Simulation summary

According to r2SCAN, Ga2Si2O7 in P-1 has a compression modulus of 137 GPa. At the r²SCAN+DMFT at 600 K with a fixed double counting, paramagnetic level, FeCoSi in Pnma (double counting: fixed, kelvin: 600) shows an Eg (DMFT, paramagnetic) of 0.0 eV, a largest long-lived local moment along one axis in paramagnetic DMFT of 0.75 Bohr magnetons and a highest DMFT-calculated instantaneous local moment along the quantization axis of 1.84 Bohr magnetons. According to r2SCAN, HfNbB2 in Amm2 has a compression modulus of 233 GPa. At the r2SCAN level, Mg5NbRh6 in Cmmm shows a calculated density of 7.72 g/cm^3, a ΔE vs. competing phases of -21 meV per atom, a cohesive energy (E_coh) of 4.56 eV atom⁻¹ and a N(EF) of 0.39 per eV per atom. According to r2SCAN, Hf2Co21B6 in Fm-3m has a calculated density of 9.45 g/cm^3, a ΔE vs. competing phases of 44 meV per atom, a cohesive energy (E_coh) of 5.36 eV atom⁻¹ and a N(EF) of 0.95 per eV per atom. According to r2SCAN, HfTiC in C2/m has a γ (most stable face and termination, C-rich limit) of 1.81 J/m² and a C-rich-limit work function ϕ of the energetically favoured termination of the easiest-to-form face of 4.58 eV. At the r²SCAN+rVV10 level, Zn3P2S8 in P-4n2 shows a volume of 21.0 Å3/atom. Experiment gives it a volume of 21.31 Å³/atom (diffraction). At the derived from HSE06, and from the study of doping limits (r²SCAN, against HSE06's band edges) level, TiGeO4 in Cmmm shows a separation of the n-type and p-type Fermi-level pinning energies of 2.71 eV. According to r2SCAN, zirconium tin carbide MAX phase has a particle elongation (Gibbs–Wulff construction) of 1.25, a Wulff shape flatness of 1, a percentage of total facet area from the dominant form in the equilibrium morphology of 42 %, an average surface energy of the equilibrium crystal shape of 1.748 J/m², a formation energy E_f of 5 nm NPs of -0.627 eV atom⁻¹ and a degree of sphericity of the equilibrium crystal habit of 0.94. At the r²SCAN+rVV10, against HSE06's band edges level, Mg_i in Ag2InGaTe2Se2 in C2 shows a donor CTL below the CB minimum of 0.21 eV and an ionisation energy of the defect's deepest level with respect to the closer band edge of 0.26 eV. According to r²SCAN, against HSE06's band edges, Zn_i in germanium disulfide in I-42d has an ionisation energy of the defect's deepest level with respect to the closer band edge of 1.63 eV. At the r2SCAN level, NbW4Si10 in I4/mmm shows a net spin moment of 0.00 μ_B/atom. According to r²SCAN+rVV10, Hg2SiS4(101) in I-4 (remark: perhaps lowered by a distortion) has a γ_surf of 0.55 J/m². At the r²SCAN, for its lowest face level, Ba6Ni5O15 in R32 shows an E_surf of 0.73 J/m². According to r2SCAN, a neutral Si vacancy in ThSiO4 in I41/amd (Si-rich) has an E_f of 13.24 eV. At the G₀W₀@r²SCAN, before the exciton level, wolframite-type magnesium tungstate shows a theoretical G0W0 band gap without excitonic effects of 5.41 eV. At the learned potential, on a structure that it relaxed and DFT didn't level, Sr3NiPtO6(11-20) in R-3c (slab: large) shows an E_ads(S) from an ML potential on its own relaxed geometry without DFT relaxation of -0.11 eV. According to r²SCANh, Zn11SnW12O48 in C2 has a theoretical band gap in the presence of spin-orbit coupling of 1.63 eV, a calculated density of 7.92 g/cm^3 and a ΔE vs. competing phases of 20 meV per atom. According to r²SCAN+rVV10, BaCu2GeSe4 in P3_121 has a calculated density of 5.51 g/cm^3, a ΔE vs. competing phases of 10 meV per atom and a cohesive energy (E_coh) of 4.01 eV atom⁻¹. In experiments on BaCu2GeSe4 (trigonal, P31), the density is 5.451 g/cm³ (from X-ray cell). According to r²SCAN+rVV10, Cs2CaH4 in I4/mmm has an E_form of -0.48 eV atom⁻¹. According to RPBE, Sc3ZrO(100) in Cm has an adsorption energy of atomic nitrogen at the GGA-RPBE level of -2.80 eV. At the r2SCAN level, a dilute F impurity in Zr2GaC MAX phase shows an enthalpy of solution of F substituting for C of -2.96 eV, a solution energy of F on the C site at saturation of 1.99 eV and a change in supercell volume on replacing one carbon atom with fluorine of -1.8 Å^3. At the r2SCAN level, Ho8Cu8CdPb7 in Fmm2 (NSP calculation) shows an E_form of -0.41 eV atom⁻¹. According to r2SCAN, Lu2Se in P6_3/mmc (NSP calculation) has a calculated density of 9.24 g/cm^3, a cohesive energy (E_coh) of 4.86 eV atom⁻¹ and a N(EF) of 1.706 per eV per atom.